Simulation summary

crystal; space group; system; method; remark; result; experiment
Mg6Rh (111) surface; Cmcm; -; r2SCAN; -; surface energy per unit area 0.91 J/m2; -
Tm2TiO5; Pnma; -; r2SCAN; 4f moments left out; magnetic moment 0.00 μB per atom; -
Mg2Cd3TeSe4; I-4m2; -; r2SCAN+rVV10; -; computed direct band gap 1.61 eV; -
YSc3S6; Ia-3; -; HSE06; -; computed band gap 2.56 eV; -
TiInB; P-6m2; -; PBEsol; -; average volume per atom 14.6 Å³/atom; -
Al3As5O12; R3; -; HSE06; -; magnetic moment 0.00 μB per atom; -
calcite-type ScBO3; R-3c; neutral Sc vacancy; r2SCAN; -; vacancy-induced change in total magnetic moment 3 Bohr magnetons; -
LaNiSnH2; P63/mmc; -; r2SCAN; -; "density 7.14 g/cm³; energy above the convex hull of competing phases -25 meV per atom; cohesive energy (E_coh) 3.94 eV/atom; Fermi-level density of states 0.33 per eV per atom"; -
B2 potassium iodide (110) surface; -; -; band alignment in G0W0 (on r2SCAN's bands); about 0.4 eV more on a face of like energy; "ionisation potential of the most stable crystal face from one-shot GW 6.98 eV; G0W0 electron affinity of the most stable surface 1.24 eV"; KI (Fm-3m): ionisation energy = 7.3 eV (photoemission threshold), electron affinity = 1.1 eV
CaLa4O2N3; R-3m; -; r2SCAN+rVV10; -; computed band gap 0.00 eV; -
La4CuAu2As8; Cm; -; r2SCAN; -; magnetic moment 0.00 μB per atom; -
CsAuTlIn3; P4/mmm; -; r2SCAN+rVV10; -; B_0 26 GPa; -
Co3Si (110) surface; Fm-3m; -; r2SCAN; -; vacuum work function 4.95 eV; -
Sc16Pt7Ge8; Pm; -; r2SCAN; -; heat of formation -1.08 eV/atom; -
CaMg9Si10As20; P21; -; r2SCAN; -; heat of formation -0.43 eV/atom; -
HfNiGe (210) surface; Pnma; -; RPBE; -; DFT-RPBE adsorption energy E_ads of C 2.26 eV; -
BaSr5Fe2Ga2O12; Amm2; -; r2SCAN+U; -; heat of formation -2.60 eV/atom; -
BeAl2C2 (0001) surface; P63/mmc; -; r2SCAN; may be polar; surface energy per unit area 1.57 J/m2; -
KSc8Se6S6; P-3m1; -; r2SCAN; -; "density 3.19 g/cm³; energy above the convex hull of competing phases 53 meV per atom; cohesive energy (E_coh) 5.16 eV/atom; Fermi-level density of states 0.30 per eV per atom"; -
Li7BiS2; I41/amd; -; r2SCAN+rVV10; -; average volume per atom 17.9 Å³/atom; -
CuBeGa2Si3BN8; Pc; -; HSE06; -; computed band gap 3.94 eV; -
La8PdTa6MoO32; P1; -; r2SCANh; -; computed band gap 2.20 eV; -
cherepanovite (rhodium monoarsenide); -; (001) facet; r2SCAN; -; vacuum work function 4.78 eV; -
IrB (iridium monoboride); Cmcm; (100) facet; the study of adsorption in HSE06+D4 (starting from r2SCAN's structures); -; "H* adsorption energy ΔE_ads (hybrid DFT, HSE06+D4) -0.45 eV; S* adsorption energy ΔE_ads (hybrid DFT, HSE06+D4) -0.72 eV; E_ads(H) − E_ads(S) (HSE06+D4) 0.28 eV"; -
SiC (silicon carbide); P-3m1; -; r2SCAN; -; average volume per atom 10.6 Å³/atom; SiC (R3m): volume = 10.35 Å³/atom (diffraction)
BaV(PO4)2; C2/m; -; r2SCAN+U, with HSE06's ε∞; -; ε_s 11.9; -
LiLa7Ta7IO32; P1; -; r2SCANh; -; "density 7.37 g/cm³; energy above the convex hull of competing phases 23 meV per atom"; -
VBO4; Pnma; -; HSE06; -; computed direct band gap 4.39 eV; -
InGaN2; P-421m; -; r2SCAN; -; heat of formation -0.33 eV/atom; -
LuHf2Pt3Sn2Bi; C2221; -; r2SCAN, harmonic; -; "softest optical mode frequency at the Γ point (r2SCAN, negative for an unstable mode) 67 cm-1; r2SCAN frequency of the highest-lying Γ phonon before the LO-TO correction 189 cm-1; r2SCAN frequency of the softest cell-doubling mode (imaginary shown as negative) 37 cm-1; frequency of the leading phonon instability in r²SCAN (negative, 0 if no mode is unstable) 0 cm-1; upper limit of the r2SCAN phonon spectrum 189 cm-1; r2SCAN phonon frequency averaged over all modes 125 cm-1"; -
MnRu3Ga4; Im-3m; -; r2SCAN; -; "density 9.70 g/cm³; energy above the convex hull of competing phases 51 meV per atom; Fermi-level density of states 0.30 per eV per atom"; -
Ba6La6RhPd24Zn8; Pm-3m; -; r2SCAN; -; "shear modulus μ 31 GPa; Young's modulus 82 GPa"; -